First-principles data

compound & space group & system & lab value & theory & remark & result \\
\hline
WSTe & Pm & - & - & r²SCAN+D3(BJ) & - & lattice constant a 5.910 Å; lattice constant b 3.332 Å; lattice constant c 13.56 Å; density 8.541 g/cm³; mean distance to the nearest neighbour 2.536 Å; β of the conventional cell 90.27 ° \\
hexagonal-diamond Ge & - & biaxial ε$_{∥}$ = -1%, (0001) plane & Ge (P63/mmc): a = 3.986, c = 6.577 Å (nanostructure, synchrotron X-ray diffraction); unstrained Ge (diamond cubic, Fd-3m): density = 5.323 g/cm³ (293 K) & GGA-PBE & - & lattice constant a 4.024 Å; lattice constant c 6.717 Å; density 5.123 g/cm³; mean distance to the nearest neighbour 2.475 Å; shortest distance from Ge to its first shell of neighbours 2.475 Å; longest distance from Ge to its first shell of neighbours 2.503 Å \\
β-WP$_{2}$ & - & biaxial ε$_{∥}$ = -2.4%, (001) plane & WP2 (orthorhombic Cmc2_1, Cmc21): a = 3.164, c = 4.98 Å (powder X-ray diffraction, on the paper's own axes); unstrained WP2 (MoP2 type, Cmc21): density = 9.17 g/cm³ & GGA-PBE & - & lattice constant a 3.112 Å; lattice constant b 10.94 Å; lattice constant c 5.092 Å; density 9.415 g/cm³; mean distance to the nearest neighbour 2.258 Å; shortest distance from W to its first shell of neighbours 2.455 Å \\
τ-Ni$_{21}$B$_{6}$Sn$_{2}$ & - & - & a = 10.59 Å (C6Cr23 type) & GGA-PBE & - & lattice constant a 10.57 Å \\
Zr$_{2}$HfN$_{3}$ & #187 & - & - & GGA-PBEsol & - & lattice constant a 3.148 Å; lattice constant c 16.27 Å; density 9.587 g/cm³; mean distance to the nearest neighbour 2.263 Å; shortest distance from Hf to its first shell of neighbours 2.257 Å; longest distance from Hf to its first shell of neighbours 2.260 Å \\
GaB$_{5}$N$_{4}$As$_{2}$ & #156 & - & - & rev-vdW-DF2 & - & lattice constant a 2.577 Å; lattice constant c 23.88 Å; density 3.985 g/cm³; mean distance to the nearest neighbour 1.754 Å; shortest distance from As to its first shell of neighbours 2.245 Å; longest distance from As to its first shell of neighbours 2.577 Å \\
NbTaO$_{5}$ & #11 & uniaxially strained by -2.4% along [010] & - & GGA-PBE & - & lattice constant a 3.903 Å; lattice constant b 7.577 Å; lattice constant c 6.788 Å; density 6.040 g/cm³; mean distance to the nearest neighbour 1.910 Å; shortest distance from O to its first shell of neighbours 1.892 Å \\
ScGa2AlO6 & P-6m2 & - & - & r²SCAN & - & lattice constant a 3.201 Å; lattice constant c 11.89 Å; density 4.838 g/cm³; mean distance to the nearest neighbour 1.949 Å \\
RuB$_{4}$ & #58 & - & - & GGA-PBE & - & lattice constant a 4.757 Å; lattice constant b 5.539 Å; lattice constant c 3.130 Å; density 5.811 g/cm³; mean distance to the nearest neighbour 1.803 Å; shortest distance from Ru to its first shell of neighbours 2.109 Å \\
ordered Si$_{0.5}$Sn$_{0.5}$ & #8 & biaxial ε$_{∥}$ = -1%, (100) plane & - & GGA-PBEsol & - & lattice constant a 14.11 Å; lattice constant b 4.173 Å; lattice constant c 7.265 Å; density 4.625 g/cm³; mean distance to the nearest neighbour 2.470 Å; shortest distance from Si to its first shell of neighbours 2.356 Å \\
TaScO$_{4}$ & #30 & - & - & GGA-PBEsol & - & lattice constant a 5.124 Å; lattice constant b 4.772 Å; lattice constant c 5.665 Å; density 6.950 g/cm³; mean distance to the nearest neighbour 1.949 Å; shortest distance from O to its first shell of neighbours 1.915 Å \\
Sn$_{2}$Ni$_{3}$Mn$_{3}$ & #6 & uniaxially strained by -1.2% along [100] & - & GGA-PBE & - & lattice constant a 5.367 Å; lattice constant b 4.375 Å; lattice constant c 5.476 Å; density 8.497 g/cm³; mean distance to the nearest neighbour 2.551 Å; shortest distance from Mn to its first shell of neighbours 2.458 Å \\
Al$_{7}$Co$_{3}$Ti$_{6}$ & #25 & under 15 GPa & - & GGA-PBE & - & lattice constant a 3.675 Å; lattice constant b 3.860 Å; lattice constant c 15.08 Å; density 5.069 g/cm³; mean distance to the nearest neighbour 2.580 Å; shortest distance from Al to its first shell of neighbours 2.504 Å \\
ordered SnS$_{0.25}$Se$_{0.25}$Te$_{0.5}$ & #6 & - & - & r²SCAN & - & lattice constant a 6.501 Å; lattice constant b 4.191 Å; lattice constant c 8.956 Å; density 5.724 g/cm³; mean distance to the nearest neighbour 2.772 Å; β of the conventional cell 90.53 ° \\
BaTeSe & Fmmm & -0.5% biaxial strain in the (010) plane & - & GGA-PBEsol & - & lattice constant a 8.743 Å; lattice constant b 9.592 Å; lattice constant c 9.693 Å; density 5.620 g/cm³; mean distance to the nearest neighbour 2.872 Å; shortest distance from Te to its first shell of neighbours 2.754 Å \\
Al$_{7}$Pt$_{3}$ & #229 & - & - & DFT-LDA & - & lattice constant a 8.682 Å; density 7.857 g/cm³; mean distance to the nearest neighbour 2.537 Å; shortest distance from Pt to its first shell of neighbours 2.522 Å; longest distance from Pt to its first shell of neighbours 2.761 Å \\
ordered In$_{0.2}$Ga$_{0.8}$P & #44 & - & - & GGA-PBE & - & lattice constant a 3.952 Å; lattice constant b 19.79 Å; lattice constant c 5.595 Å; density 4.164 g/cm³; mean distance to the nearest neighbour 2.399 Å; shortest distance from P to its first shell of neighbours 2.382 Å \\
Al$_{4}$Ni$_{3}$Pt & #146 & - & - & GGA-PBEsol & - & lattice constant a 6.584 Å; lattice constant c 8.104 Å; density 7.845 g/cm³; mean distance to the nearest neighbour 2.423 Å; shortest distance from Pt to its first shell of neighbours 2.487 Å; longest distance from Pt to its first shell of neighbours 2.881 Å \\
Ti$_{2}$CN & #166 & under 5 GPa & - & GGA-PBEsol & - & lattice constant a 2.985 Å; lattice constant c 14.65 Å; density 5.363 g/cm³; mean distance to the nearest neighbour 2.111 Å; shortest distance from Ti to its first shell of neighbours 2.109 Å; longest distance from Ti to its first shell of neighbours 2.115 Å \\
4H-SrMnO3 & P63/mmc & +1.6% uniaxial strain along [1-100] & unstrained SrMnO3 (4H hexagonal perovskite, P63/mmc): a = 5.447, c = 9.083 Å (ceramic, 300 K, powder XRD) & GGA-PBEsol & not the ground state & lattice constant a 5.482 Å; lattice constant c 9.034 Å; density 5.440 g/cm³; mean distance to the nearest neighbour 2.047 Å; shortest distance from Sr to its first shell of neighbours 2.699 Å; longest distance from Sr to its first shell of neighbours 2.854 Å \\
MgS & P3m1 & - & MgS (cubic, Fm-3m): density = 2.68 g/cm³ (theoretical density) & GGA-PBE & - & lattice constant a 4.034 Å; lattice constant c 26.24 Å; density 2.024 g/cm³; mean distance to the nearest neighbour 2.466 Å; shortest distance from S to its first shell of neighbours 2.463 Å; longest distance from S to its first shell of neighbours 2.471 Å \\
GaIn$_{2}$N$_{3}$ & #8 & biaxial ε$_{∥}$ = -0.5%, (010) plane & - & GGA-PBEsol & - & lattice constant a 12.55 Å; lattice constant b 3.418 Å; lattice constant c 8.068 Å; density 6.779 g/cm³; mean distance to the nearest neighbour 2.027 Å; shortest distance from In to its first shell of neighbours 2.113 Å \\
MgGePBi & #160 & under 8 GPa & - & GGA-PBE & - & lattice constant a 3.434 Å; lattice constant c 26.83 Å; density 6.127 g/cm³; mean distance to the nearest neighbour 2.502 Å; shortest distance from Mg to its first shell of neighbours 2.462 Å; longest distance from Mg to its first shell of neighbours 2.462 Å \\
In$_{2}$Sc$_{3}$Y$_{2}$N$_{7}$ & #44 & - & - & GGA-PBE & - & lattice constant a 3.324 Å; lattice constant b 4.731 Å; lattice constant c 23.00 Å; density 5.878 g/cm³; mean distance to the nearest neighbour 2.305 Å \\